Computed values

- Nb1 Pt3 (Pm-3m, No. 221): r2SCAN elastic constant C44 81.40 GPa, Poisson's ratio (Hill average) 0.370, longitudinal speed of sound in a polycrystal 4.546 km/s, transverse speed of sound in a polycrystal 2.064 km/s, elastic Debye temperature 276.8 K
- B4 Mo3 (Immm, No. 71): r2SCAN density 8.178 g/cm³, mean distance to the nearest neighbour 2.026 Å, lattice constant a 3.069 Å, lattice constant b 3.149 Å, lattice constant c 13.91 Å, mean distance from the Mo site to its first shell of neighbours 2.360 Å
- Mg2V2O7 (C2/m): PBEsol mean electronic relative permittivity 4.441, long-wavelength refractive index (mean over directions) 2.107
- Mn3 O8 W1 (P2, No. 3): r²SCAN-L (remark: not the ground state) net moment 0.9 μB per atom
- TiNbMo6 (P4/mmm): LDA (VWN) calculated band gap 0.0 eV
- Ga1 In1 Li2 Se2 Te2 (Aem2, No. 39): r2SCAN (remark: doubtful) hole mass (harmonic mean over directions) 0.883 m_e
- Cu2VAlO4 (P-3m1): LDA (remark: doubtful: it includes the strain energy of another functional's geometry) energy of formation -2.1 eV per atom
- Ag1 Ba1 Zn2 (R-3m, No. 166): PET-OMat-S (machine-learned potential) elastic constant C44 6.67 GPa, Poisson's ratio (Hill average) 0.357, longitudinal speed of sound in a polycrystal 2.962 km/s, transverse speed of sound in a polycrystal 1.398 km/s, elastic Debye temperature 157.6 K
- As1 Sc1 Zr2 (Cmcm, No. 63): OFR2 calculated band gap 0.0 eV
- Mg1 O4 Sc2 (Cmce, No. 64): PBEsol (remark: doubtful) hole mass (harmonic mean over directions) 2.171 m_e
- Hf8 Zn1 (I4/mmm, No. 139): PBEsol density 13.38 g/cm³, mean distance to the nearest neighbour 3.051 Å, lattice constant a 9.339 Å, lattice constant c 4.250 Å, mean distance from the Hf site to its 14 nearest neighbours 3.246 Å
- HgSnSe (P4/nmm): r2SCAN energy of formation -0.3 eV per atom
- CaSbSe3 (R-3): r²SCAN+D3(BJ) density 4.449 g/cm³, mean distance to the nearest neighbour 2.587 Å, lattice constant a 7.003 Å, lattice constant c 21.03 Å, mean distance from the Se site to its first shell of neighbours 2.485 Å
- Cd1 Cu2 O4 Sn1 (Pmm2, No. 25): PBEsol calculated band gap 0.0 eV
- MgTiN2 (I41/amd): LDA density of states within about 0.2 eV of the Fermi level 0.029 states/eV per atom
- magnesium telluride (P-3m1, No. 164): rev-vdW-DF2 volume 33 Å³ per atom [measured: MgTe (P63mc): volume = 33.00 Å³/atom (diffraction)]